First-principles data

According to PBEsol, Pt3CuAl8 [C2/m] has a lattice constant a of 7.183 Å, a length of lattice vector b of 4.138 Å and a unit cell dimension c of 13.76 Å.
According to PET-OMAD-S+D3(BJ) (machine-learned potential), Hg3Se2Te [Cc] has a ΔH$_f$ of -0.10 eV/atom.
At the PBEsol+D3(BJ) level, BaH$_2$TeO$_2$F$_4$ [#31] shows a calculated minimum direct band gap of 4.927 eV. Measurements on it find an optical gap of 5.9 eV.
According to PBEsol, the (100) surface plane of ZnSe (zinc(II) selenide) [#136] (10.3 Å thick film) has a surface energy σ of 0.26 J/m². Measurements on ZnSe (F-43m) find a surface energy of 0.6 J/m² ((110) face, fracture energy, fracture experiments).
At the r2SCAN level, the (010) surface plane of Sc$_5$HfZn$_6$ [#65] (20.9 Å thick film) shows a surface energy σ of 1.49 J/m².
At the r2SCAN level, SrAu$_3$Sn$_3$ [#59] shows a DOS within ~0.4 eV of E$_F$ of 0.307 states/eV per atom.
According to r2SCAN, a $\mathrm{Pb_{Ga}}$ center in Y$_4$Cu$_2$ZnGa [#166] (1 of 4 replaced) has a substitution energy of 0.12 eV.
At the PBEsol level, Be substituting for Cu (site 2 of 3) in Cu2C3S3 [P-1] (1 in 8) shows a lattice constant a of 3.819 Å, a length of lattice vector b of 8.217 Å, a unit cell dimension c of 8.333 Å, an average bond length at the dopant site (4 nearest neighbors) of 2.164 Å and an atomic volume change ΔΩ/Ω$_0$ of -0.561 %.
At the PBEsol+DMFT level, the (100) surface plane of Co$_4$Ni$_5$ [#139] (7.4 Å thick film) shows a maximum PM-phase persistent d-shell moment of 1.454 Bohr magnetons, a largest instantaneous d-shell moment m$_{inst}$ of 1.840 Bohr magnetons and a m*/m$_{band}$ of 3.070.
According to r2SCAN, a $\mathrm{Mn_{Pd}}$ center in A15 V$_3$Pd (1 of 8 replaced) has a substitution energy of -0.12 eV.
At the LDA level, a $\mathrm{V_{As}}^{×}$ center (next to 3 Al and 1 Ga) in GaAl$_3$As$_3$Sb [#156] (pure-element reservoirs, 32-atom supercell) (remark: doubtful: it includes the strain energy of another functional's geometry) shows a formation enthalpy of 3.74 eV.
At the PBEsol level, Hf$_4$NbC$_2$N$_3$ [#8] shows a ΔH$_f$ of -1.46 eV/atom.
At the optB88-vdW level, a slab cut parallel to the (001) plane of YZn$_3$ (≈10 Å thick, Zn → Hg substitution at the outermost Zn sites) shows an E$_{vac}$ − E$_F$ of 3.85 eV.
At the r2SCAN level, the (11-20) surface plane of TiSe (titanium monoselenide) [#187] (11.8 Å thick film) shows a surface energy σ of 1.27 J/m².
According to MS-B86bl, Ba$_4$CuAgAu$_8$Sb$_6$ [#121] (remark: doubtful: it includes the strain energy of another functional's geometry) has a ΔH$_f$ of -0.63 eV/atom.
According to PBEsol, a $\mathrm{V_{La}}^{×}$ center (next to 6 Al, 2 Au and 3 La) in La$_3$AuAl$_3$ [#12] (42-atom supercell) has a DOS within ~0.4 eV of E$_F$ of 0.716 states/eV per atom.